We ran r²SCAN+rVV10 on Zr2GeTe in P63/mmc and found that its volume is 23.4 Å^3/atom.
We ran DFT-r2SCAN on HfTi₂P in #86 and found that its volume is 16.6 Å^3/atom.
When LiPt₂ in #227 (spin polarisation off) is calculated with DFT-r2SCAN, the volume is 16.7 Å^3/atom. As measured, LiPt2 (Fd-3m) has a volume of 18.29 Å³/atom (diffraction).
When Li₃SbS₄ in #31 is calculated with DFT-r2SCAN, the volume is 22.0 Å^3/atom.
We ran DFT-r2SCAN on Sr2MgWO6 in Fm-3m and found that its volume is 12.4 Å^3/atom.
When LaBi₂ in #63 is calculated with r²SCAN+rVV10, the volume is 32.0 Å^3/atom.
We ran r²SCAN+rVV10 on Ga4SnSb2Se in I-42m and found that its volume is 27.5 Å^3/atom.
We ran DFT-HSE06 on MgZn3S4 in P-43m and found that its volume is 20.6 Å^3/atom.
When Fe13Ga3 in Pm-3m is calculated with DFT-r2SCAN, the volume is 12.1 Å^3/atom.
When Mg16TeSe8S7 in I-42m is calculated with r²SCANh, the volume is 25.0 Å^3/atom.
When Hf3Ni4Ge4 in Immm is calculated with DFT-r2SCAN, the volume is 14.7 Å^3/atom.
When SrAl2SiO3N2 in P212121 is calculated with DFT-HSE06, the volume is 12.5 Å^3/atom.